Simulation summary

Within r²SCAN, monoclinic PbMgZn2Se2Te2 [Cm, #8] (in the PbZn2CdSe2Te2 lattice) (remark: doubtful: this method may have relaxed the cell to another structure than the given one; without LO-TO splitting) is found to have a highest phonon wavenumber at q = 0 (without LO–TO splitting) of 296 cm^-1.

orthorhombic Cd2Be2S3Se [Amm2, #38] (at p = 5 GPa) was studied in MACE-MPA-0 (machine-learned potential), where its mean atomic volume equals 19.1 Å^3/atom.

Within HSE, orthorhombic TiVNb2O8 [Immm, #71] is found to have an isotropic shear modulus μ (Hill approximation) of 109.5 GPa, an E_VRH of 285.7 GPa, a highest Gamma-point phonon wavenumber of the calculated cell of 824.1 cm^-1, a largest local spin magnetic moment μ_spin of 1.648 Bohr magnetons, a Poisson's ratio (Hill) of 0.304 and a longitudinal sound velocity vl (polycrystalline) of 8.652 km/s.

Within GGA-PBEsol, CGe2Pb4Si [I-42m] is found to have a density of states within about 0.4 eV of the Fermi energy of 0.192 states/eV per atom, a highest Gamma-point phonon wavenumber of the calculated cell of 447.0 cm^-1 and a mixing energy relative to CGe2Si5 and CGe2Pb5 in the I-42m structure of 156.6 meV atom⁻¹.

Cd4AsP7 [P2] was studied in r²SCAN, where its longitudinal sound velocity vl (polycrystalline) equals 4.451 km/s, its transverse sound velocity vt of the polycrystalline aggregate equals 2.487 km/s and its Debye temperature (elastic) equals 290.8 K.

Within r²SCAN, InGaAl2P4 [Cm] is found to have a mean atomic volume of 21.7 Å^3/atom.

orthorhombic LaZr3 [Pmm2, #25] was studied in rMS-RPBEl, where its E_f equals 0.16 eV atom⁻¹.

Within GGA-PBEsol, rhombohedral Ge4S6SeTe [R3m, #160] is found to have a density of states within about 0.4 eV of the Fermi energy of 0.300 states/eV per atom.

monoclinic MgLa2TiO6 [C2/m, #12] (under uniaxial strain of +1.2% in the [001] direction) was studied in CHGNet 0.3.0+D3(BJ) (machine-learned potential), where its mean atomic volume equals 12.2 Å^3/atom. As measured, unstrained MgLa2TiO6 (P21/c) has a volume of 12.10 Å³/atom (diffraction).

Within N12, tetragonal Ba2IrZnN [P4/mmm, #123] (under uniaxial strain of -1% in the [110] direction) is found to have a density of states within about 0.2 eV of the Fermi energy of 0.467 states/eV per atom, a strain energy Es of 0.182 meV atom⁻¹ and a uniaxial stress σ (positive in tension) of -0.188 GPa.

Within DSH+SOC, tetragonal BeCdGe2As4 [I-4, #82] (ε = +2% along [001], all other strain components zero) is found to have a calculated energy gap of 0.84 eV.

Within DD-RSH-CAM, Gd3CuAg2O6 [C2/m] is found to have a largest local spin magnetic moment μ_spin of 6.981 Bohr magnetons.